1. monoclinic Ge [C2/m]: GFN1-xTB (tight binding) volume 25.2 Å³/atom; vs measured: Ge (Fd-3m): volume 22.63 Å³/atom (298 K, diffraction)
2. YBO2S [Cmc21]: r2SCAN+D3(BJ) volume 18.2 Å³/atom
3. tetragonal ZrHf3Ge4Sb4 [I4mm]: DFT-r2SCAN volume 20.8 Å³/atom
4. tetragonal Sn3Si7 [I-4m2]: MACE-MPA-0 (machine-learned potential) second-order elastic constant C44 24.15 GPa, Poisson's ratio (Voigt–Reuss–Hill average) 0.352, empirically predicted hardness HV 3.613 GPa, longitudinal sound velocity vl (polycrystalline) 5.254 km/s, aggregate shear-wave velocity VS 2.511 km/s, Debye temperature derived from elastic moduli 290.7 K
5. trigonal Mn2LuSb2 [P-3m1]: DFT-PBEsol (remark: without LO-TO splitting) ω_max(Γ) 225 cm^-1
6. hexagonal AlKO2 [P63/mmc]: DFT-PBEsol volume 11.1 Å³/atom; vs measured: AlKO2 (Pbca): volume 14.35 Å³/atom (diffraction)
7. orthorhombic PdTa2Si2 [Immm]: HISS volume 14.8 Å³/atom
8. cubic Ag5Sr [F-43m], at 0.5 GPa: DFT-HSE06 (remark: without LO-TO splitting) ω_max(Γ) 205 cm^-1
9. Mg3Zn2O5 [Immm], at 2 GPa: DFT-r2SCAN average lattice thermal conductivity at 300 K 15.15 W/(m·K), κl,avg (300 K, no isotope scattering) 15.48 W/(m·K)
10. Ni6AlSi [P4/mmm]: DFT (LDA) density of states within about 0.2 eV of the Fermi energy 0.997 states/eV per atom, maximum local spin moment 0.002 μB
11. trigonal Al2BAs3 [P3m1], +3% biaxial strain in the (0001) plane: B3PW91 computed bandgap 1.35 eV
12. trigonal WSnBaO6 [P312]: DFT-HSE06 computed minimum direct band gap 4.026 eV, harmonic mean of the directional hole effective masses 1.929 m0
13. SrCaZrPbO6 [R3]: MS-PBEl electron band mass 0.57 m0
14. hexagonal CrN2 [P-6m2]: DFT-PBEsol lowest optical-branch frequency at the BZ center (negative for an imaginary mode) 634.9 cm^-1
15. SnO2 [Cc]: PBEsol+D3(BJ) computed bandgap 2.33 eV; vs measured: SnO2 (P42/mnm): band gap 3.54 eV
16. CrB-type YSi, -1.5% uniaxial strain along [010]: DFT-PBEsol (remark: without LO-TO splitting) ω_max(Γ) 352 cm^-1
17. rhombohedral GaAl2Sb3 [R3]: DFT-r2SCAN volume 29.3 Å³/atom
18. monoclinic LaGdON [P2/m]: AM05+U total magnetic moment per atom 1.75 μ_B/atom
19. tetragonal Al2ZnW [I-4m2], +1% biaxial strain in the (001) plane: DFT-r2SCAN lowest optical-branch frequency at the BZ center (negative for an imaginary mode) 137.8 cm^-1
20. trigonal Zn3Cd3S4Se2 [P3m1]: Stillinger-Weber (force field) (remark: without LO-TO splitting) ω_max(Γ) 442 cm^-1
21. ZnSnO3 [Pnma]: DFT-r2SCAN formation energy per atom -1.70 eV per atom
22. orthorhombic Ga2Fe [Fddd]: DFT (LDA) formation energy per atom -0.21 eV per atom
23. YCd2BiO6 [R3]: DFT-r2SCAN electron band mass 0.29 m0
24. tetragonal AgCuB2S4 [I-4], +2.4% biaxial strain in the (100) plane: DFT (LDA) strain-induced change in total energy 7.833 meV per atom, average of the two in-plane principal stresses (tension taken as positive) 3.584 GPa